crystal & symmetry & case & method & remark & result & measured \\
\hline
TaAu5 & P-62m & (10-10) surface, 12.8 Å film & DFT-PBEsol & - & theoretical energy gap 0.00 eV & - \\
NbO-type WN & - & - & DFT-PBEsol & - & V/N 11.4 Å3/atom & WN (P-6m2): volume 10.23 Å³/atom (diffraction) \\
Ti$_2$Co & I4/mmm, #139 & (110) slab, 10.4 Å film & DFT-PBEsol & - & average nearest-neighbor distance 2.449 Å; film thickness measured between the outermost atomic centers 8.287 Å; closest atom–atom distance 2.411 Å & - \\
Ta$_3$Mo$_3$Si$_8$ & Amm2, #38 & - & MACE-MPA-0 (machine-learned potential) & - & formation enthalpy -0.39 eV per atom & - \\
Zr$_3$TaTe$_8$ & R$\bar{3}$m, #166 & - & rVV10 & - & formation enthalpy -0.67 eV per atom & - \\
TiWCr$_2$N$_2$ & P4mm, #99 & S$_{N}$ (next to 1 Cr, 1 Ti and 4 W), 1 in 8 & HISS & - & electronic density of states near the Fermi level (within about 0.4 eV) 0.285 states/eV per atom & - \\
Ru$_2$Rh & P$\bar{3}$m1, #164 & - & DFT-HSE06 & - & electronic density of states near the Fermi level (within about 0.4 eV) 0.815 states/eV per atom & - \\
Y2PdGa7 & P4mm & neutral Y vacancy (next to 16 Ga), 30-atom cell, from the pure elements & r2SCAN+D3(BJ)-ATM & doubtful: it includes the strain energy of another functional's geometry & formation enthalpy 2.89 eV & - \\
Zr$_3$Ni$_4$Bi$_2$Sb$_2$ & Fmm2, #42 & Bi$_{Zr}$ (q = 0) (site 1 of 2), 33-atom cell, from the pure elements & DFT-HSE06 & doubtful: it includes the strain energy of another functional's geometry & formation enthalpy 3.52 eV & - \\
ZrS$_2$Br$_2$ & C2/m, #12 & - & rVV10 & - & V/N 26.6 Å3/atom & - \\
MnZnF$_4$ & P2$_1$/c, #14 & (010) slab, 9.6 Å film & DFT-HSE06 & not the ground state & net spin moment 0.83 μ_B/atom & - \\
VMoMn$_2$Co$_{12}$ & Imm2, #44 & - & DFT-r2SCAN & doubtful & theoretical energy gap 0.00 eV & - \\
RhCo2Ni3Al6 & P4mm & - & DFT-PBEsol & doubtful & electron spin polarization in an energy window around E$_F$ 2.43 % & - \\
Ba$_2$LuBiO$_6$ & Fm$\bar{3}$m, #225 & Vac$_{O}$ (q = 0), 30-atom cell, from the pure elements & DFT-PBEsol & - & formation enthalpy 2.40 eV & - \\
Ba$_2$NiF$_6$ & P$\bar{3}$m1, #164 & (0001) slab, 9.0 Å film & DFT-r2SCAN & - & net spin moment 0.22 μ_B/atom & - \\
Rb$_3$CrF$_6$ & Fm$\bar{3}$m, #225 & - & DFT-PBEsol & - & formation enthalpy -2.78 eV per atom & - \\
ilmenite-type ZnTiO3 & R-3 & (10-11) surface, 12.5 Å film & DFT-HSE06 & - & theoretical smallest valence-to-conduction band gap at the same k-point 4.717 eV & bulk ZnTiO3 (R-3): band gap 3.1 eV \\
Cd$_3$ZnS$_3$Se & Cm, #8 & (010) slab, 10.2 Å film & optB88-vdW & - & E$_{vac}$ − E$_{VBM}$ 6.11 eV & - \\
WTiO$_4$ & P2$_1$2$_1$2, #18 & (100) slab, 11.6 Å film & SOGGA & - & electronic density of states near the Fermi level (within about 0.2 eV) 0.397 states/eV per atom & - \\
Pb$_3$Zn$_2$S$_5$ & C2/m, #12 & - & DFT-r2SCAN & - & V/N 25.2 Å3/atom & - \\
BeLa$_3$CrS$_7$ & P6$_3$, #173 & - & PBEsol+DMFT & not the ground state & max. long-lived d moment (PM state) 3.069 μB; maximum equal-time d-shell moment 3.294 μB & - \\
HfZrMo & I4mm, #107 & (100) slab, 8.4 Å film & HSEsol & - & electronic density of states near the Fermi level (within about 0.2 eV) 0.883 states/eV per atom & - \\
TiAuAl & F$\bar{4}$3m, #216 & - & DFT-PBEsol & - & K$_0$ 130 GPa & - \\
ScHf2Zr4 & R-3m & (0001) surface, 17.9 Å film & r2SCAN+SOC & - & electronic density of states near the Fermi level (within about 0.2 eV) 1.098 states/eV per atom & - \\
Sc$_3$PtGa$_5$ & P$\bar{6}$2m, #189 & (10$\bar{1}$0) slab, 5.7 Å film & DFT-HSE06 & doubtful: it includes the strain energy of another functional's geometry & surface energy per unit area 1.68 J m-2 & - \\
WC-type NbN & - & Cd$_{Nb}$, 1 in 18 & DFT (LDA) & - & electronic density of states near the Fermi level (within about 0.4 eV) 0.236 states/eV per atom & - \\
VP$_4$ & C2/m, #12 & - & MACE-MPA-0 (machine-learned potential) & without LO-TO splitting & highest-frequency Γ mode without LO–TO splitting 463 cm^-1 & - \\
MgS & P63mc & (10-10) surface, 3.5 Å film & HSE06@PBE & - & theoretical smallest valence-to-conduction band gap at the same k-point 2.126 eV & - \\
W$_3$MoC$_4$ & Imm2, #44 & (100) slab, 5.8 Å film & DFT-r2SCAN & - & electronic density of states near the Fermi level (within about 0.2 eV) 0.526 states/eV per atom & - \\
AuAsTe & C2/m, #12 & - & DFT-r2SCAN & - & formation enthalpy 0.01 eV per atom & - \\
CuBSSe & Cc & (010) surface, 14.4 Å film & PBEsol+D3(BJ) & - & theoretical smallest valence-to-conduction band gap at the same k-point 1.433 eV & - \\
Sc$_2$Pt$_2$Pd$_2$ZnCd & P$\bar{4}$m2, #115 & - & DFT-PBEsol & - & electronic density of states near the Fermi level (within about 0.4 eV) 0.407 states/eV per atom & - \\